Q: What does r2SCAN give for cubic AlN (F$\bar{4}$3m) (biaxial ε$_∥$ = -0.8%, (001) plane)?
A: The lowest optical-branch frequency at the BZ center (negative for an imaginary mode) is 667.9 cm-1 and the mean clamped-ion dielectric constant is 4.246.
Experiment gives unstrained AlN (zinc blende, F-43m) an electronic permittivity of 4.2.

Task: estimate the PBE result for As2 Ni1 (Fm$\bar{3}$m) (+0.5% [110] uniaxial strain).
Answer: lowest optical-branch frequency at the BZ center (negative for an imaginary mode) 152.9 cm-1

Q: What does PBE give for cubic SrTiO$_3$ (+2% [001] uniaxial strain)?
A: The lowest optical-branch frequency at the BZ center (negative for an imaginary mode) is -207.6 cm-1.

Q: What does PET-OMAD-S (machine-learned potential) give for Ti1 W6 (Fmmm)?
A: The lowest optical-branch frequency at the BZ center (negative for an imaginary mode) is 44.21 cm-1.

Q: What does PET-OMat-S (machine-learned potential) give for O2 Si1 (P6$_2$22) (+1.5% biaxial strain parallel to (0001), zero out-of-plane strain)?
A: The lowest optical-branch frequency at the BZ center (negative for an imaginary mode) is 91.52 cm-1.

Task: estimate the PBE result for Ca3NAs (Pm-3m).
Answer: lowest optical-branch frequency at the BZ center (negative for an imaginary mode) 88.07 cm-1

Q: What does PET-OMat-S (machine-learned potential) give for Gd1 In1 Pb1 (P6$_3$/mmc)?
A: The lowest optical-branch frequency at the BZ center (negative for an imaginary mode) is -33.36 cm-1.

Task: estimate the LCBOP (force field) result for cubic diamond (C) (biaxial ε$_∥$ = +1.2%, (001) plane).
Answer: lowest optical-branch frequency at the BZ center (negative for an imaginary mode) 989.0 cm-1

Q: What does PBEsol give for In1 P1 (uniaxial [111] strain of +2%, laterally clamped)?
A: The lowest optical-branch frequency at the BZ center (negative for an imaginary mode) is 284.5 cm-1.

Task: estimate the PBE+D3(BJ) result for 2H-WSe2 (P63/mmc) (+1% biaxial strain in the (0001) plane).
Answer: lowest optical-branch frequency at the BZ center (negative for an imaginary mode) 25.39 cm-1, mean clamped-ion dielectric constant 13.14 and mean long-wavelength refractive index 3.625
Experiment gives unstrained WSe2 (P63/mmc) a refractive index of 4.5.

Task: estimate the SevenNet-0 (machine-learned potential) result for Hf1 Nb1 O4 (I4$_1$/amd).
Answer: lowest optical-branch frequency at the BZ center (negative for an imaginary mode) -159.7 cm-1

Task: estimate the PET-OMat-S (machine-learned potential) result for C4 Hf1 Ta3 (Pm$\bar{3}$m).
Answer: lowest optical-branch frequency at the BZ center (negative for an imaginary mode) 146.3 cm-1

Task: estimate the MACE-MPA-0 (machine-learned potential) result for Ba1 Ca2 P2 (Cmc2$_1$).
Answer: lowest optical-branch frequency at the BZ center (negative for an imaginary mode) 54.42 cm-1

Q: What does PBE give for 2H-AgGaO$_2$ (P6$_3$/mmc)?
A: The lowest optical-branch frequency at the BZ center (negative for an imaginary mode) is 38.08 cm-1, the mean clamped-ion dielectric constant is 6.099 and the mean long-wavelength refractive index is 2.470.

Task: estimate the CHGNet 0.3.0 (machine-learned potential) result for niggliite (PtSn) (remark: doubtful: it relaxed to a cell whose proportions differ from the given one's by over 8%).
Answer: lowest optical-branch frequency at the BZ center (negative for an imaginary mode) 65.27 cm-1

Q: What does PBE give for CsCl-type RbBr (Pm$\bar{3}$m) (+1.5% [110] uniaxial strain)?
A: The lowest optical-branch frequency at the BZ center (negative for an imaginary mode) is 55.16 cm-1.

Task: estimate the SevenNet-l3i5 (machine-learned potential) result for Al1 Ga1 In2 O4 (P$\bar{3}$m1).
Answer: lowest optical-branch frequency at the BZ center (negative for an imaginary mode) 35.34 cm-1

Q: What does SevenNet-l3i5 (machine-learned potential) give for Al2 In1 Sb3 (P3m1)?
A: The lowest optical-branch frequency at the BZ center (negative for an imaginary mode) is 31.95 cm-1.

Task: estimate the LDA result for Ge1 Sn1 Te2 (Cm).
Answer: lowest optical-branch frequency at the BZ center (negative for an imaginary mode) 40.50 cm-1

Q: What does PET-OMAD-S (machine-learned potential) give for Ge1 Si1 (I$\bar{4}$m2)?
A: The lowest optical-branch frequency at the BZ center (negative for an imaginary mode) is 79.92 cm-1.

Q: What does PET-OMat-S (machine-learned potential) give for hexagonal NiSe (P63/mmc) (at 5 GPa)?
A: The lowest optical-branch frequency at the BZ center (negative for an imaginary mode) is 115.1 cm-1.

Q: What does PET-MAD-S 1.6 (machine-learned potential) give for As1 Bi1 Cu5 P2 Zn1 (Amm2)?
A: The lowest optical-branch frequency at the BZ center (negative for an imaginary mode) is -82.27 cm-1.

Q: What does PBEsol give for Cd2 S1 Se1 (P3m1) (biaxial ε$_∥$ = -4.5%, (0001) plane)?
A: The lowest optical-branch frequency at the BZ center (negative for an imaginary mode) is 31.74 cm-1.

Q: What does r2SCAN give for wurtzite MgO?
A: The lowest optical-branch frequency at the BZ center (negative for an imaginary mode) is 197.5 cm-1 and the mean clamped-ion dielectric constant is 2.820.
Experimentally, MgO (Fm-3m) has an electronic permittivity of 3 (from n squared).

Task: estimate the PET-OMat-S (machine-learned potential) result for Ga1 N2 Sc1 (R$\bar{3}$m).
Answer: lowest optical-branch frequency at the BZ center (negative for an imaginary mode) -88.82 cm-1

Q: What does PBEsol give for Cd2 S2 Se1 Zn1 (Imm2)?
A: The lowest optical-branch frequency at the BZ center (negative for an imaginary mode) is 52.63 cm-1.

Q: What does LDA give for 4H-Ge (P6$_3$/mmc) (biaxial ε$_∥$ = +3%, (10$\bar{1}$0) plane)?
A: The lowest optical-branch frequency at the BZ center (negative for an imaginary mode) is 50.40 cm-1.

Task: estimate the PET-OMat-S (machine-learned potential) result for Cd2 Se1 Te1 (P$\bar{4}$m2).
Answer: lowest optical-branch frequency at the BZ center (negative for an imaginary mode) 39.15 cm-1

Q: What does PBE+D3(BJ) give for Bi1 Br1 O1 (P4/nmm) (constrained to the BiOCl lattice)?
A: The lowest optical-branch frequency at the BZ center (negative for an imaginary mode) is 76.39 cm-1, the mean clamped-ion dielectric constant is 7.590, the mean long-wavelength refractive index is 2.755 and the birefringence n$_∥$ − n$_⊥$ relative to the optic axis is -0.233.
As measured, Bi1 Br1 O1 (layered Bi1 Br1 O1, P4/nmm) has a refractive index of 2.2 (nanostructure, at 1550 nm, in the basal plane, spectral ellipsometry).

Task: estimate the MACE-MPA-0 (machine-learned potential) result for As3 Cs1 Hg1 O6 (R3).
Answer: lowest optical-branch frequency at the BZ center (negative for an imaginary mode) 50.14 cm-1

Task: estimate the PBEsol result for wurtzite LiF.
Answer: lowest optical-branch frequency at the BZ center (negative for an imaginary mode) 146.6 cm-1

Q: What does RPBE give for alpha-Zr (P6$_3$/mmc)?
A: The lowest optical-branch frequency at the BZ center (negative for an imaginary mode) is 76.61 cm-1.